Simulation summary

1. Cd1 Mg4 Zn1 Zr4 (Cmmm): MACE-MPA-0 (machine-learned potential) volume 21.3 Å³ per atom
2. Cu3 Si2 Sr1 (P63/mmc): PET-MAD-S 1.6 (machine-learned potential) volume 16.7 Å³ per atom
3. Ba2 Hf3 O8 (C2/m): r2SCAN meta-GGA volume 16.3 Å³ per atom
4. Sc3 Sn2 Zn4 (P-62m): rMS-RPBEl volume 19.2 Å³ per atom
5. Au1 Cu1 Zn2 (Pmmn): PET-OMAD-S (machine-learned potential) volume 13.8 Å³ per atom [expt.: Au1 Cu1 Zn2 (Fm-3m): volume = 14.26 Å³/atom (diffraction)]
6. Mg1 Pt1 Sc1 (P-62m): DFT (PBEsol) volume 18.6 Å³ per atom
7. Ir4 Sn6 Zr1 (I-42m): PET-OMAD-S (machine-learned potential) volume 20.8 Å³ per atom
8. In4AsPSb2 (I-4): DFT (PBEsol) volume 30.5 Å³ per atom